Computed values

HSE06 gives FeNiSi (iron nickel silicide) (space group #194) (remark: doubtful) a ΔE_f of -0.4 eV per atom. PET-OMat-S (machine-learned potential) predicts that Nb2MnAu9 intermetallic (space group #123) has a bulk modulus B_0 of 135 GPa. r2SCAN predicts that In4Hf2WO12 (space group P1) has a crystallographic density D_x of 8.575 g/cc, an average nearest-neighbor distance of 2.064 angstrom, a cell parameter a of 6.130 angstrom, a lattice constant b of 6.243 angstrom, a unit-cell edge length c of 6.314 angstrom and a mean W-site bond distance (CN = 6) of 2.068 angstrom. HSE06 gives W2AlInS8 (space group C2/m) (C2/m order with 0% unlike pairs) a crystallographic density D_x of 5.266 g/cc, an average nearest-neighbor distance of 2.351 angstrom, a cell parameter a of 15.63 angstrom, a lattice constant b of 6.847 angstrom, a unit-cell edge length c of 11.43 angstrom and a β (conventional cell) of 127.8 degrees. HSE06 predicts that SrZrSeO6 (space group #149) has a ΔE_f of -2.2 eV per atom. HSE06 gives Ca5Au4Mg (space group P4/mmm) (+2.4% uniaxial strain along [001], other dimensions held) an average DOS within approximately ±0.2 eV of the Fermi level of 0.485 states/eV per atom. HSE06 predicts that BaZnO2 (barium zinc oxide) (space group #152) ((10-10) in-plane biaxial strain of -1.6%) has a V/N of 17 Å3/atom. As measured, unstrained BaZnO2 (P3121) has a volume of 17.00 Å³/atom (diffraction). PBEsol predicts that ScPd6Sn2 intermetallic (space group #189) has a ΔE_f of -0.6 eV per atom. r2SCAN gives B2 CuZr (+4.5% axial strain in the [111] direction) (remark: without LO-TO splitting) a highest-frequency Γ mode without LO–TO splitting of 164 cm^-1. PET-MAD-S 1.6 (machine-learned potential) predicts that BiAs3Se6 (space group #11) ((001) in-plane biaxial strain of +1.5%) has an E(ε) − E(0) of 1.740 meV atom⁻¹ and a mean biaxial stress (tension positive) of 0.621 GPa. PET-OMAD-S (machine-learned potential) gives La4Zn3 intermetallic (space group #148) a V/N of 25 Å3/atom. PBEsol predicts that Pb7In3O2 (lead indium oxide) (space group #65) has an average DOS within approximately ±0.4 eV of the Fermi level of 0.412 states/eV per atom. LDA gives Cu7Pb intermetallic (space group #225) an average DOS within approximately ±0.2 eV of the Fermi level of 0.300 states/eV per atom. vdW-DF2 gives ordered Si0.375Ge0.625O2 (space group #1) (pressure: 6 GPa) (remark: doubtful) a hole effective mass (harmonic mean over directions) of 4.032 m0. r2SCAN+rVV10 predicts that Au2Cu3NiSn2 (space group Amm2) has a ΔE_f of 0.0 eV per atom. LDA (VWN) gives Y2NiPdSi (yttrium nickel palladium silicide) (space group #44) a computed band gap of 0.0 eV. r2SCAN+SOC predicts that Nb4Al3Mo2 (space group P-3m1) has a ΔE_f of -0.2 eV per atom. r2SCAN gives WIn2OF5 (space group #107) (pressure: 12 GPa) an average DOS within approximately ±0.2 eV of the Fermi level of 0.567 states/eV per atom. TM gives Co2NiGa intermetallic (space group #123) (parallel magnetic moments) an average DOS within approximately ±0.4 eV of the Fermi level of 0.971 states/eV per atom, a DOS spin polarization near E_F of -67.55 % and a highest spin moment of any atom of 1.510 μ_B. PET-OMAD-S (machine-learned potential) predicts that V4PbSiN2 (space group #10) has a lowest q = 0 optical phonon frequency ν_opt (minus sign if imaginary) of 67.15 cm^-1. HSE06 predicts that Pr2Zr2O5S2 (space group I4/mmm) (+1.5% biaxial strain in the (001) plane) has a computed band gap of 3.2 eV. MS-B86bl gives MnH2 (space group I4/mmm) (at 10 GPa) (remark: not the ground state) an average DOS within approximately ±0.4 eV of the Fermi level of 0.401 states/eV per atom and a highest spin moment of any atom of 2.555 μ_B. DD-r2SCANH gives C10H10O2S2 (space group #15) (+1.5% (010) biaxial strain, out-of-plane dimension fixed) a computed E_g (direct) of 6.505 eV. SCAN gives AgAlSiSe4 (space group #82) a computed E_g (direct) of 2.674 eV.